Simulation summary

crystal  space group  case  experiment  functional  computed E_g^dir [eV]
wurtzite AlP  -  -  AlP (zincblende, F-43m): smallest direct gap = 3.63 eV (at zone centre, extrapolated to 0 K)  HSE06@PBE  3.224
β-LuBO₃  -  -  -  TPSS  5.563
KO₃Br  R3m, rhombohedral  biaxially strained by +2.4% in the (0001) plane  -  WC  3.756
rock-salt MgO  -  -  band gap = 7.8 eV  DFT-r2SCAN  5.540
CaCN2  R-3m  +1.5% uniaxial strain along [0001]  -  HSE06@PBE  5.691
GaBAs₂  R3m, rhombohedral  -  -  GLLB-SC  0.602
zinc-blende ZnSe  F-43m  -0.8% uniaxial strain along [001]  ZnSe (F-43m): band gap = 2.7 eV (p-type)  DFT-r2SCAN  1.849
InGaAlAs₃  Imm2, orthorhombic  same cell size and shape as InGaAlP₃  -  HSE06@PBE  1.956
CaMg2As2  P-3m1  at 4 GPa  -  AM05  1.878
calcite CaCO₃  R3̄c, rhombohedral  uniaxial strain ε = -1.5% along [0001]  -  DFT-r2SCAN  5.820
rutile GeO2  P42/mnm  -1.2% biaxial strain in the (001) plane  unstrained GeO2 (rutile, P42/mnm): band gap = 4.68 eV (10 K, optical absorption)  PBE+D3(BJ)  1.500
zinc-blende AlAs  F4̄3m, cubic  biaxially strained by -1.5% in the (001) plane  unstrained AlAs (zinc blende, F-43m): smallest direct gap = 3.03 eV (300 K)  GW (G0W0@PBE)  3.063